At the PBE+D3(BJ) level, TaNb2VO10 (#6) (+0.75% strain applied along the [100] axis) (remark: doubtful) shows an effective mass of electrons of 1.47 mₑ.

At the PBEsol+D3(BJ) level, Sn2SSe2Te (P3m1) (-1% biaxial strain in the (0001) plane) shows an electronic density of states near the Fermi level (within about 0.2 eV) of 0.225 states/eV per atom.

At the r2SCAN level, a sheet of WSnS3Se shows an average nearest-neighbor distance of 2.464 Å, a thickness excluding van der Waals radii of 3.169 Å, a unit-cell edge length a of 3.411 Å, a lattice constant b of 6.398 Å and an average of the 6 shortest interatomic distances from the Sn site of 2.704 Å.

At the PBEsol+D3(BJ) level, In2AlP3 (#156) (remark: doubtful: it includes the strain energy of another functional's geometry) shows a heat of formation of -0.3 eV/atom.

According to PBEsol, GeSiO4 (F-43m) (on the lattice of SnSiO4) (remark: doubtful) has a mh* (harmonic average over directions) of 1.823 mₑ.

According to PBEsol, Ti7NiSi8 (Cm) (+1.6% biaxial strain in the (100) plane, other dimensions held) has an average nearest-neighbor distance of 2.470 Å, a smallest first-neighbour distance of silicon of 2.397 Å and a longest Si bond length in the first coordination shell of 2.874 Å.

At the r2SCAN level, BaSr2MgGe2O8 (#164) shows a Hill shear modulus of 61.33 GPa, an E_VRH of 153.0 GPa, an elastic stiffness c11 of 173.9 GPa, an elastic stiffness c12 of 60.21 GPa and an elastic stiffness c13 of 45.19 GPa.

According to HSE06@PBE, a sheet of MgCdCl4 (+2% uniaxial strain in its plane, at right angles to a shortest lattice vector, other dimensions held) has an E_vac − E_CBM of 3.2 eV.

At the MACE-MPA-0 (machine-learned potential) level, MnSi (P213) (on the lattice of RhSi) shows a lowest optical-branch frequency at the BZ center (negative for an imaginary mode) of 167.9 cm⁻¹.

At the PET-OMAD-S (machine-learned potential) level, SbNbTe4 (Cmmm) shows a heat of formation of 0.0 eV/atom.

According to PBE+D3(BJ), BiSbS3 (#160) has a computed min. direct gap of 0.398 eV.

According to HSE06@PBE, Ru2GeSi (#4) (+1.6% strain applied along the [010] axis) (remark: doubtful: the step to a band edge, which was taken from another method's bands, may not hold here) has a computed min. direct gap of 0.303 eV. Experimentally, unstrained RuSi0.5Ge0.5 (alloy, P213) has a band gap of 0.2 eV (electrical transport).

At the PBE level, TaHf7Si8 (#47) (remark: doubtful: it includes the strain energy of another functional's geometry) shows a heat of formation of -0.4 eV/atom.

According to PBEsol, Al4P2AsSb (#25) (+2% strain applied along the [010] axis) has a longest Al bond length in the first coordination shell of 2.633 Å and an avg. transverse strain εT of -0.538 %.

At the HSE06@PBE level, LaLuO3 (#11) shows a computed band gap Eg of 5.9 eV. When LaLuO3 (Pnma) is measured, the optical gap is 5.6 eV (at an unstated temperature, on a single crystal).

At the SCAN level, Hf2MoSi6 (I4/mmm) shows a computed band gap Eg of 0.0 eV.

According to PBE, a 2D form of MnGaAlS4 has a heat of formation of -0.7 eV/atom.

According to HSEsol, a 2D form of BiSb3Te6 (isotropic in-plane strain of +2%) has a computed band gap Eg of 0.8 eV.

According to PBE, Au2Ni3Sn2 (#12) has a smallest first-neighbour distance of nickel of 2.581 Å and a longest Ni bond length in the first coordination shell of 2.696 Å.

According to r2SCAN, TaP (I41md) (-2.4% uniaxial strain along [100]) has a volume of 16 A^3/atom.

At the MACE-MPA-0 (machine-learned potential) level, fluorite-type CoSi2 (#225) (-1% isotropic strain within the (001) plane) shows an energy relative to the unstrained structure of 1.356 meV per atom and an average in-plane normal stress (+ tensile, − compressive) of -1.680 GPa.

According to PBE, BiRuLa2O6 (R3) has a magnetization M of 0.1 Bohr magnetons per atom.

At the PBEsol level, SrCaSn2O6 (P4/mmm) (remark: doubtful) shows a mh* (harmonic average over directions) of 1.001 mₑ.

According to PBEsol, RhCo (#187) has a bulk modulus B0 of 244 GPa.